orthorhombic Bi2 Sc3 W3 (Amm2, #38), under 2 GPa by optB88-vdW -> near-Fermi-level density of states (DOS, window half-width ≈ 0.2 eV) 0.939 states/eV per atom
tetragonal Mg1 Na1 Sb1 (P4/nmm, #129) by HSEsol -> calculated lowest direct band-gap energy E_dir 1.715 eV
cubic V (Im-3m, #229) by WC -> atomic volume 13.1 Å3/atom; vs measured: volume 13.88 Å³/atom (diffraction)
orthorhombic B2 Fe1 Pd1 (Amm2, #38) by DFT (PBE) -> formation energy per atom -0.11 eV atom⁻¹
orthorhombic Mo1 O6 W1 (Imma, #74), ε_[001] = +3.6%, uniaxial by DFT-LDA -> atomic volume 13.9 Å3/atom
orthorhombic C2 Si3 (Imm2, #44) by DFT (PBE) -> near-Fermi-level density of states (DOS, window half-width ≈ 0.2 eV) 0.310 states/eV per atom
trigonal Cd2 Hg1 Se1 Te2 (P3m1, #156) by r2SCAN meta-GGA (remark: doubtful: it includes the strain energy of another functional's geometry) -> formation energy per atom -0.48 eV atom⁻¹
tetragonal Hf3 O8 Zr1 (I-42m, #121), +1.2% equibiaxial strain in (100) by PET-OMAD-S (machine-learned potential) -> atomic volume 11.1 Å3/atom